| crystal | space group | functional | result | experimental value |
|---|---|---|---|---|
| Rb2Sr(O2)2Ne | I-42d | r²SCAN | mean atomic volume 18 Å^3/atom | - |
| Rb3As7 | R3m | r2SCAN+rVV10 | enthalpy of formation -0.4 eV per atom | - |
| U2VO7(PO4) | I-4m2 | GGA-PBEsol | mean atomic volume 19 Å^3/atom | - |
| bismuth selenide iodide (BiSeI) | P6_3mc, hexagonal | HSE06+D3 | calculated Eg^dir 2.00 eV; calculated band gap with SOC 0.73 eV; ρ 7.08 g/cm³; E_compound − E_competing phases 26 meV per atom | BiSeI (Pnma): smallest direct gap = 1.39 eV (film, room-temperature photoluminescence peak), optical gap = 1.28 eV (optical absorption), density = 7.16 g/cm³ (298 K, X-ray) |